Calculated properties

According to rVV10, neutral S on the Mo site (site 2 of 3) in TiMo<sub>3</sub>S<sub>5</sub>Se<sub>3</sub> [Cm] (cell size N<sub>atoms</sub> = 24) (remark: doubtful: this method may have relaxed the cell to another structure than the given one) has a DOS within ~0.4 eV of E<sub>F</sub> of 0.507 states/eV per atom. At the PBEsol level, the (100) facet of BaPd<sub>2</sub>Al [Pmmn] (6.5-Å-thick slab) shows a DOS within ~0.2 eV of E<sub>F</sub> of 0.491 states/eV per atom. According to PBEsol, the (100) facet of Ba<sub>2</sub>MgB<sub>2</sub>S<sub>6</sub> [C2/m] (14.9-Å-thick slab) has a calculated minimum direct band gap of 1.497 eV. At the SCAN+rVV10 level, a neutral Ru vacancy (next to 4 Al, 3 Ta and 1 Ti) in Ti<sub>2</sub>TaRu<sub>6</sub>Al<sub>3</sub> [P-3m1] (36-atom simulation cell, with respect to the elemental phases) (remark: doubtful: it includes the strain energy of another functional's geometry) shows a formation energy E<sub>f</sub> of 2.9 eV. At the HSE06+D3(BJ) level, Hf-site Ca in 1T-HfTe<sub>2</sub> (1 in every 9 substituted) shows an energy of substitution of 0.5 eV. According to PBEsol, BaSrSe2O8 [R-3] has a shear modulus (VRH average) of 18.58 GPa, a polycrystalline Young's modulus (Hill) of 48.86 GPa, a c<sub>11</sub> of 72.12 GPa and a c<sub>12</sub> of 38.92 GPa. At the SCAN0 level, Hg-site Cd in CuHgF<sub>5</sub> [C2/m] (1 in every 4 substituted) shows a calculated E<sub>gap</sub> (HOMO-LUMO) of 3.498 eV, a total magnetic moment per cell of 0.000 μ_B and a largest on-site spin moment of 1.330 μ_B. At the HSE06 level, a neutral Se vacancy in Rb<sub>2</sub>CoSe<sub>2</sub> [Ibam] (30-atom simulation cell, with respect to the elemental phases) (remark: not the ground state; doubtful: it includes the strain energy of another functional's geometry) shows a formation energy E<sub>f</sub> of 3.6 eV. According to WC, the (11-20) facet of SrCu<sub>2</sub>Sn [R-3m] (8.9-Å-thick slab) (remark: doubtful: it includes the strain energy of another functional's geometry) has a surface energy per unit area of 0.9 J m-2. According to PBEsol, a Rh substitutional in Ge [P-3m1] (1 in every 36 substituted) has a calculated E<sub>gap</sub> (HOMO-LUMO) of 0.000 eV. According to r²SCAN, Y<sub>2</sub>Cu<sub>3</sub>Zn<sub>4</sub>Al [P-4m2] has a DOS within ~0.4 eV of E<sub>F</sub> of 0.512 states/eV per atom. At the PBEsol level, the (11-20) facet of Sr<sub>2</sub>PtNiO<sub>6</sub> [R-3] (8.3-Å-thick slab) shows a WF of 5.6 eV. According to PET-OMat-S (machine-learned potential), Mo<sub>3</sub>Cr [P4/mmm] has a volume per atom of 15 Å^3/atom. According to r²SCAN, Mn-site Sb in In<sub>2</sub>MnZnF<sub>6</sub> [Fm-3m] (1 in every 4 substituted) (remark: doubtful: the moment doesn't fit the electron count, so bands are partly filled on this k-mesh) has a calculated largest eigenvalue gap in the neighborhood of the Fermi level of 2.346 eV and a calculated E<sub>gap</sub> (HOMO-LUMO) of 0.000 eV. According to TM, ordered Hf<sub>0.5</sub>Ti<sub>1.5</sub>IrAl<sub>8</sub> [I4mm] has a DOS within ~0.4 eV of E<sub>F</sub> of 0.440 states/eV per atom. At the PBEsol level, the (0001) facet of La<sub>3</sub>Co<sub>3</sub>Bi [P6<sub>3</sub>/m] (8.5-Å-thick slab) shows a surface energy per unit area of 1.0 J m-2. At the r²SCAN level, a neutral Zn-on-Y antisite (next to 2 Se, 3 Te and 1 Zn) in Y8ZnTe4Se3 [R-3m] (32-atom cell) shows a mean radial shift ⟨Δr⟩ of the defect's first neighbours (negative if inward) of 0.028 Å and a maximum change in position of a host atom of 0.247 Å. At the LDA level, the (11-20) facet of BaSbAs [P3m1] (14.4-Å-thick slab) shows a WF of 3.7 eV. According to PBEsol, the (100) facet of Ca<sub>2</sub>ZnN<sub>2</sub> [I4/mmm] (7.1-Å-thick slab) has a calculated bandgap of 0.0 eV. In the lab, bulk Ca2ZnN2 (crystalline Ca2ZnN2, I4/mmm) shows a band gap of 1.6 eV (powder). According to r²SCAN, Bi substituting for Se (site 2 of 2) in Pb3SSeTe [P3m1] (1 in 6) (remark: doubtful) has an energy of substitution of 2.2 eV. At the EAM (force field) level, the (11-20) surface of PdNi5 [P-6m2] (3.8 Å film) shows a surface energy per unit area of 1.9 J m-2. According to optB88-vdW, Mo-site Mn in TiMoNi<sub>2</sub>Al<sub>4</sub> [Pmm2] (1 in every 4 substituted) has a DOS within ~0.4 eV of E<sub>F</sub> of 0.716 states/eV per atom, a spin polarization P close to the Fermi level of -5.32 %, a total magnetic moment per cell of 0.954 μ_B and a largest on-site spin moment of 2.193 μ_B. At the r²SCAN level, the (11-20) facet of Ba<sub>2</sub>PtGa [R3m] (4.5-Å-thick slab) shows a WF of 2.3 eV. At the mBEEF level, ordered Zr<sub>0.5</sub>Ti<sub>0.5</sub>SSe [P2/m] (remark: doubtful: it includes the strain energy of another functional's geometry) shows a formation energy per atom of -1.4 eV per atom. According to PBEsol, ordered VCoSi<sub>0.75</sub>Ge<sub>0.25</sub> [P-43m] has a polycrystalline shear wave velocity of 4.126 km s⁻¹ and a Debye temperature from elastic constants of 582.0 K. According to PBEsol, Sc<sub>5</sub>CuSe<sub>5</sub>S<sub>3</sub> [Cm] has a formation energy per atom of -1.6 eV per atom. According to PBEsol, LaNiO<sub>3</sub> [C2/c] has a volume per atom of 11 Å^3/atom. In experiments on LaNiO3 (R-3c), the volume is 11.25 Å³/atom (diffraction). At the HSE06 level, the (010) facet of RbNbS<sub>3</sub> [Cmc2<sub>1</sub>] (12.2-Å-thick slab) shows an ionization potential (IP) of 5.0 eV. According to HSE06, the (100) facet of Sc<sub>6</sub>Zr<sub>2</sub>O [C2/m] (11.6-Å-thick slab) has a calculated bandgap of 0.0 eV. According to PBEsol+SOC, C15 ScCo<sub>2</sub> has a DOS within ~0.4 eV of E<sub>F</sub> of 1.237 states/eV per atom, a largest on-site spin moment of 1.042 μ_B and a maximum absolute site-resolved orbital moment m<sub>orb</sub> of 0.070 μ_B. According to N12-SX, the (100) facet of CsAgCdTe<sub>2</sub> [I-4m2] (4.6-Å-thick slab) has an ionization potential (IP) of 4.6 eV. At the HSE06 level, a neutral Cd vacancy (site 1 of 5) in Pb<sub>2</sub>Cd<sub>5</sub>Te<sub>7</sub> [P1] (cell size N<sub>atoms</sub> = 28) shows a calculated largest eigenvalue gap in the neighborhood of the Fermi level of 0.810 eV and a calculated E<sub>gap</sub> (HOMO-LUMO) of 0.473 eV.